* ordered In0.375Ga0.625Se, free-standing 2D crystal, biaxial strain ε_∥ = +2%: r2SCAN+D3(BJ) hole effective mass (harmonic mean over directions) 2.677 mₑ
* ordered Ba0.5Ca0.5TiO3 in P4/mmm, no. 123: MACE-MPA-0 (machine-learned potential) cell volume per atom 12.4 Å3/atom
* ordered Zr0.5Ti0.5O2 in P-4m2, no. 115, at p = 6 GPa: PBEsol unit cell dimension a 3.457 Å, c 5.064 Å, density 5.572 g/cm3, ⟨d_NN⟩ 1.982 Å, smallest first-neighbour distance of zirconium 2.011 Å, largest Zr–ligand distance in the first coordination shell 2.011 Å; vs experiment: Zr0.5Ti0.5O2 (orthorhombic, Pbcn) at ambient pressure: density 5.06 g/cm³
* YNbO4 in Cmmm, no. 65: PBEsol formation enthalpy -3.13 eV per atom
* Nb3Zr2N5 in R-3m, no. 166: PBE (remark: doubtful: it includes the strain energy of another functional's geometry) formation enthalpy -1.21 eV per atom
* HgIn2As2Br2 in C2, no. 5, under +3.38% shear between [001] and [010]: PBE ⟨d_NN⟩ 2.634 Å, smallest first-neighbour distance of bromine 2.707 Å, largest Br–ligand distance in the first coordination shell 2.877 Å
* Mg2Sn2GeO8 in C2/m, no. 12: PBEsol calculated bandgap energy 1.71 eV
* NaCrSe2 in C2/m: LDA (remark: not the ground state) highest spin magnetic moment among all atomic sites 2.718 μB; vs experiment: NaCrSe2 (R-3m): ordered moment 2.36 μB (for Cr, powder neutron diffraction)
* WSeTe in P-3m1: PBE+D3(BJ) hole effective mass (harmonic mean over directions) 0.949 mₑ
* Sr2ScNbO6 in P4/mmm: SevenNet-0 (machine-learned potential) shear modulus (VRH average) 77.26 GPa, Young's modulus (Voigt–Reuss–Hill average) 196.9 GPa, elastic constant C11 296.9 GPa, elastic constant C12 77.94 GPa, elastic constant C13 74.86 GPa, elastic constant C33 262.9 GPa
* TiTaGe2 in R-3m, no. 166: PBE cell volume per atom 17.8 Å3/atom
* ordered PbS0.5Se0.5 in R-3m, no. 166, at p = 0.5 GPa: PBEsol cell volume per atom 26.7 Å3/atom
* SnSiO3 in Cm: SevenNet-l3i5+D3(BJ) (machine-learned potential) (remark: without LO-TO splitting) highest optical phonon frequency at Γ 1043 1/cm
* ordered AlP0.5As0.5 in R3m, no. 160, (11-20) in-plane biaxial strain of +2.25%, no out-of-plane cell relaxation: PBE strain energy E_s 12.12 meV atom⁻¹, average in-plane normal stress (+ tensile, − compressive) 3.713 GPa
* Au3TaS2Te2 in Cmm2, no. 35, (010) in-plane biaxial strain of -2.4%, no out-of-plane cell relaxation: LDA effective mass of electrons 0.27 mₑ
* CoFe in P4/mmm, no. 123, lattice parameters set to CoPt values: r²SCAN magnetic moment 2.43 μB per atom; vs experiment: unstrained CoFe (CsCl type (B2), Pm-3m): saturation moment per atom 2.35 μB (atomically ordered)
* NiMoSi in P-62m, no. 189, at p = 3 GPa: PET-MAD-S 1.6 (machine-learned potential) cell volume per atom 12.8 Å3/atom
* Cs2LiInI6 in P4/mmm, no. 123: PBE (remark: doubtful: it includes the strain energy of another functional's geometry) formation enthalpy -1.14 eV per atom
* SrPbSn2O6 in P4/mmm, no. 123: PBE shear modulus (VRH average) 83.75 GPa, Young's modulus (Voigt–Reuss–Hill average) 210.5 GPa, elastic constant C11 267.4 GPa, elastic constant C12 82.55 GPa, elastic constant C13 82.26 GPa
* ordered Ge0.25Si0.75 in P3m1, no. 156, biaxially strained by -2.4% in the (0001) plane: PBE min. optical phonon freq. at Γ (imag. as negative) 86.93 1/cm
* TaRu in P4/mmm: revTPSS cell volume per atom 15.6 Å3/atom; vs experiment: volume 15.96 Å³/atom (diffraction)
* PdNi2 in P-3m1, no. 164: PET-OMat-S (machine-learned potential) cell volume per atom 12.5 Å3/atom
* MoReS4 in P-6m2, no. 187: LDA N(E) within ~0.2 eV of E_F 0.554 states/eV per atom
* VNbO4 in Cmmm, no. 65, at p = 4 GPa: PBE unit cell dimension a 6.586 Å, b-axis length 6.680 Å, c 2.985 Å, density 5.256 g/cm3, ⟨d_NN⟩ 1.987 Å, V-site bond length averaged over the 6 nearest neighbours 1.985 Å
* RhCu in Pm-3m, no. 221: PBEsol magnetic moment 0.43 μB per atom
* ordered Sn0.5Ge0.5Te in P4/mmm, no. 123: PET-MAD-S 1.6 (machine-learned potential) formation enthalpy -0.12 eV per atom
* Ru: r2SCAN+D3(BJ) min. optical phonon freq. at Γ (imag. as negative) 201.8 1/cm
* Gd3Ni4Si4 in Immm: PBE+U formation enthalpy -0.71 eV per atom
* Pt3Zn3AlIn in Amm2: PW91 N(E) within ~0.2 eV of E_F 0.284 states/eV per atom
* rock-salt MgS in Fm-3m: GW (G0W0 from PBE) calculated minimum direct band gap 5.055 eV
* BiPd in P63/mmc, no. 194, +2.4% axial strain in the [1-100] direction: PBEsol N(E) within ~0.2 eV of E_F 0.497 states/eV per atom, avg. Fermi velocity v_F 8.324 10⁵ m/s, strain energy E_s 2.047 meV atom⁻¹, uniaxial tensile stress (negative in compression) 1.193 GPa
* Mo3Cr3Si2 in R32: r²SCAN cell volume per atom 13.0 Å3/atom